tetragonal RbLiCl2 (space group P4/nmm, tetragonal) / PET-OMat-S (machine-learned potential) (remark: without LO-TO splitting) / top optical phonon: 372 cm⁻¹
In4Ga3Sb2As5 (space group R3m) / DFT (r2SCAN) (remark: without LO-TO splitting) / top optical phonon: 251 cm⁻¹
orthorhombic VPd2 (space group Immm, orthorhombic), uniaxial [001] strain of -1.6% / DFT (r2SCAN) (remark: without LO-TO splitting) / top optical phonon: 228 cm⁻¹
trigonal VSnS2Se2 (space group P-3m1, trigonal), biaxial ε_∥ = -1%, (0001) plane / rVV10 (remark: without LO-TO splitting) / top optical phonon: 349 cm⁻¹
zinc-blende InP (space group F-43m, cubic), +2% (110) biaxial strain, out-of-plane dimension fixed / DFT (r2SCAN) (remark: without LO-TO splitting) / top optical phonon: 283 cm⁻¹ [experiment: unstrained InP (zinc blende, F-43m): highest zone-centre phonon = 305 cm⁻¹ (single crystal, 300 K, Raman scattering)]
hexagonal LaCuO2 (space group P63/mmc, hexagonal) / hybrid DFT (HSE06) (remark: without LO-TO splitting) / top optical phonon: 705 cm⁻¹ [experiment: LaCuO2 (3-layer polytype, R-3m): highest zone-centre phonon = 652 cm⁻¹ (powder, Raman)]
monoclinic NaLiZrSe3 (space group C2/m, monoclinic) / DFT (r2SCAN) (remark: without LO-TO splitting) / top optical phonon: 278 cm⁻¹
cubic Cs2NaCdF6 (space group Fm-3m, cubic), +3.6% (001) biaxial strain, out-of-plane dimension fixed / DFT (r2SCAN) (remark: without LO-TO splitting) / top optical phonon: 381 cm⁻¹
monoclinic YAgO2 (space group C2/m, monoclinic) / DFT-PBEsol (remark: doubtful: it relaxed to a cell whose proportions differ from the given one's by over 8%; without LO-TO splitting) / top optical phonon: 610 cm⁻¹
tetragonal La2AsS (space group P4/mmm, tetragonal) / HISS (remark: without LO-TO splitting) / top optical phonon: 230 cm⁻¹
trigonal MgLaCu2Zn2 (space group P-3m1, trigonal) / SevenNet-0 (machine-learned potential) (remark: without LO-TO splitting) / top optical phonon: 201 cm⁻¹
rhombohedral V2In2N (space group R-3m, rhombohedral) / DFT-PBEsol (remark: doubtful: the cell may not be fully relaxed; without LO-TO splitting) / top optical phonon: 605 cm⁻¹
tetragonal NiPtAl2 (space group P4/mmm, tetragonal) / SevenNet-l3i5 (machine-learned potential) (remark: doubtful: it relaxed to a cell whose proportions differ from the given one's by over 8%; without LO-TO splitting) / top optical phonon: 336 cm⁻¹
cubic FeIr7 (space group Fm-3m, cubic) / DFT (r2SCAN) (remark: not the ground state; without LO-TO splitting) / top optical phonon: 212 cm⁻¹
cubic CaSnF6 (space group Fm-3m, cubic) / DFT (LDA) (remark: without LO-TO splitting) / top optical phonon: 636 cm⁻¹
Ag2Te2Se (space group C2/m), +1.2% shear strain between [100] and [010] / DFT-PBEsol (remark: without LO-TO splitting) / top optical phonon: 169 cm⁻¹
cubic Hf3ZrCN3 (space group Pm-3m, cubic), biaxial ε_∥ = +0.8%, (110) plane / DFT (r2SCAN) (remark: without LO-TO splitting) / top optical phonon: 564 cm⁻¹
full-Heusler FeCo2Ge, uniaxial [111] strain of -0.8% / hybrid DFT (HSE06) (remark: without LO-TO splitting) / top optical phonon: 258 cm⁻¹
tetragonal CaIr2SiSn (space group I4mm, tetragonal) / PET-OMAD-S (machine-learned potential) (remark: without LO-TO splitting) / top optical phonon: 380 cm⁻¹
monoclinic InGa3Se4Te2 (space group Cm, monoclinic) / DFT-PBEsol (remark: without LO-TO splitting) / top optical phonon: 272 cm⁻¹
CoAsO4 (space group C2/m), +2.4% biaxial strain in the (100) plane / rVV10 (remark: without LO-TO splitting) / top optical phonon: 598 cm⁻¹
cubic ZrPd3 (space group Pm-3m, cubic) / hybrid DFT (HSE06) (remark: without LO-TO splitting) / top optical phonon: 198 cm⁻¹
C15 NbCr2 (space group Fd-3m), +1.5% biaxial strain in the (001) plane, other dimensions held / DFT-PBEsol (remark: without LO-TO splitting) / top optical phonon: 393 cm⁻¹
monoclinic SiP (space group C2/m, monoclinic), uniaxial [010] strain of +3% / r²SCAN+D3(BJ) (remark: without LO-TO splitting) / top optical phonon: 550 cm⁻¹ [experiment: unstrained SiP (Cmc21): highest zone-centre phonon = 554 cm⁻¹ (polarised Raman)]
trigonal SrPbS2O8 (space group P-3m1, trigonal), constrained to the SrCaS2O8 lattice / DFT-PBEsol (remark: without LO-TO splitting) / top optical phonon: 1190 cm⁻¹
scheelite-type LuVO4, biaxial ε_∥ = +1%, (110) plane / DFT-PBEsol (remark: without LO-TO splitting) / top optical phonon: 827 cm⁻¹ [experiment: unstrained LuVO4 (I41/a): highest zone-centre phonon = 830 cm⁻¹ (Raman)]
cubic MnAu2Ga (space group Fm-3m, cubic) / DFT (r2SCAN) (remark: without LO-TO splitting) / top optical phonon: 164 cm⁻¹
tetragonal Cs2TlVSe4 (space group I-42m, tetragonal), uniaxial [110] strain of -2.25% / DFT (r2SCAN) (remark: without LO-TO splitting) / top optical phonon: 380 cm⁻¹
trigonal Lu5YO9 (space group P31m, trigonal) / SevenNet-0 (machine-learned potential) (remark: without LO-TO splitting) / top optical phonon: 570 cm⁻¹
L12 PdCu3 (space group Pm-3m, cubic) / DFT-PBEsol (remark: without LO-TO splitting) / top optical phonon: 249 cm⁻¹
LaTi2InC (space group P4/mmm), on the lattice of LaTi2AlC / PET-OMat-S (machine-learned potential) (remark: without LO-TO splitting) / top optical phonon: 524 cm⁻¹
Ca2H2O2ClBr (space group P3m1) / DFT (r2SCAN) (remark: without LO-TO splitting) / top optical phonon: 3752 cm⁻¹